At the rev-vdW-DF2 level, rock-salt SrS in Fm-3m shows a calculated energy band gap of 2.41 eV. Measurements on it find a band gap of 4.1 eV.
According to vdW-DF2, Zr$_2$Ga in I4/mcm has a length of lattice vector a of 6.824 Å and a unit cell dimension c of 5.580 Å. Experiment gives Zr2Ga (I4/mcm) a = 6.712, c = 5.443 Å (CuAl2 type).
At the optB86b-vdW level, FeB-type HfSi in Pnma shows an average volume per atom of 17.0 Å^3/atom. Experimentally, HfSi (Pnma) has a volume of 16.97 Å³/atom (diffraction).
At the PBE+D3 level, B2 CoAl in Pm-3m shows an elastic stiffness coefficient c$_{33}$ of 331 GPa, an elastic stiffness coefficient c$_{44}$ of 158 GPa and an elastic stiffness coefficient c$_{66}$ of 158 GPa.
At the MACE-MPA-0 (a learned potential that was trained on PBE), at its own relaxed structure and not DFT's level, Pd2ZrGa in Fm-3m shows a formation energy of -0.73 eV/atom.
At the PBE, under hydrostatic pressure level, chalcopyrite CuGaS$_2$ in I$\bar{4}$2d shows a K$_0$ of 76 GPa. When it is measured, the bulk modulus is 94 GPa (chalcopyrite).
According to r²SCAN, ZrPt in Cmcm has a formation energy of -1.21 eV/atom. In experiments on ZrPt (Cmcm), the formation enthalpy is -190 kJ/mol.
At the PBE0 level, brown phase BaNd$_2$CuO$_5$ (remark: 4f levels left out) shows a calculated energy band gap of 4.38 eV.
According to HSE06, ThOTe in P4/nmm (remark: it relaxed far from the starting structure) has a calculated minimum direct energy gap of 1.42 eV. As measured, ThOTe (P4/nmm) has an optical gap of 1.45 eV (at an unstated temperature, by optical absorption, on a single crystal).
At the optB88-vdW level, fluorite ZrO$_2$ shows a length of lattice vector a of 5.109 Å. As measured, it has a = 5.08 Å (fluorite).
At the PBE+D3 level, CrF$_2$ in P2$_1$/c (remark: D3 may have made this false) shows a Cr spin moment of 3.00 Bohr magnetons. When CrF2 (P21/c) is measured, the ordered moment is 4 μB (distorted rutile, for Cr).
At the rVV10 level, YNi$_2$B$_2$C in I4/mmm shows a shear modulus of a randomly oriented polycrystal of 72.8 GPa, an isotropic Young's modulus of 192 GPa, a ν (polycrystalline) of 0.319, an elastic stiffness coefficient c$_{11}$ of 268 GPa, an elastic stiffness coefficient c$_{12}$ of 132 GPa and an elastic stiffness coefficient c$_{13}$ of 133 GPa. Experimentally, YNi2B2C (I4/mmm) has a C11 of 284 GPa (300 K, time of flight), a C12 of 143.9 GPa (77 K, ultrasonic phase method) and a C13 of 125 GPa (single crystal, 300 K, resonant ultrasound spectroscopy).
According to HSE06+D3, Hf$_3$Si$_2$ in P4/mbm has a length of lattice vector a of 6.924 Å and a unit cell dimension c of 3.613 Å. Experiment gives it a = 6.982 Å (powder, Debye-Scherrer X-ray diffraction).
According to PBEsol, Tl$_2$BiP$_2$S$_7$ in C2/c has a formation energy of -0.39 eV/atom.
At the RPBE level, TaFe2 in P63/mmc shows an average volume per atom of 13.4 Å^3/atom.
According to PBE, Heusler Ni2MnSn in Fm-3m has a length of lattice vector a of 6.060 Å. In the lab, it shows a = 6.046 Å (L2_1 Heusler austenite).
At the MS2 level, Li$_2$SiO$_3$ in Cmc2$_1$ shows a formation energy of -2.59 eV/atom. In the lab, it shows a formation enthalpy of -1648.1 kJ/mol (298 K).
According to PBE0, hcp Mg in P6$_3$/mmc has an elastic stiffness coefficient c$_{33}$ of 76.3 GPa, an elastic stiffness coefficient c$_{44}$ of 25.9 GPa and an elastic stiffness coefficient c$_{66}$ of 23.1 GPa. Measurements on it find a C33 of 61.5 GPa (single crystal), a C44 of 16.4 GPa (hcp, single crystal, 300 K) and a C66 of 16.8 GPa (hcp, single crystal, from (c11-c12)/2).
At the PBE level, Ca$_2$Ta$_2$O$_7$ in C2 shows a high-frequency dielectric constant ε$_∞$ of 4.64.
At the PBE level, Eu$_3$S$_4$ in I$\bar{4}$3d shows an average volume per atom of 22.5 Å^3/atom. When it is measured, the volume is 20.52 Å³/atom (diffraction).
According to r2SCAN0, Ag$_2$WO$_4$ in Pnn2 (remark: the highest of several in any direction) has a LO phonon frequency at Γ of 927 cm^-1.
According to r2SCANh, ReCl3 in R-3m has an average volume per atom of 27.6 Å^3/atom. In the lab, ReCl3 (R-3m) shows a volume of 26.13 Å³/atom (diffraction).
At the LDA level, bcc Li (remark: from a calculation that gave no moduli) shows an elastic stiffness coefficient c$_{11}$ of 15.6 GPa, an elastic stiffness coefficient c$_{12}$ of 14.7 GPa, an elastic stiffness coefficient c$_{13}$ of 14.7 GPa, an elastic stiffness coefficient c$_{33}$ of 15.6 GPa, an elastic stiffness coefficient c$_{44}$ of 11.3 GPa and an elastic stiffness coefficient c$_{66}$ of 11.3 GPa. As measured, it has a C11 of 13.42 GPa (bcc, single crystal, 298 K), a C12 of 11.4 GPa (single crystal, 298 K, adiabatic) and a C44 of 10.8 GPa (bcc, 78 K).
According to vdW-DF3-opt2, monoclinic Cu$_2$GeS$_3$ has a shear modulus of a randomly oriented polycrystal of 32.8 GPa, an isotropic Young's modulus of 86.2 GPa, a ν (polycrystalline) of 0.314, an elastic stiffness coefficient c$_{11}$ of 134 GPa, an elastic stiffness coefficient c$_{12}$ of 54.2 GPa and an elastic stiffness coefficient c$_{13}$ of 46.6 GPa.